How well do first-principles methods describe Cu7Cd4As (Pnnm)?

### Volume
| source | value | notes |
|---|---|---|
| r2SCAN meta-GGA | 14.81 Å³/atom | calculated |
| experiment | 14.93 Å³/atom | 293 K, diffraction |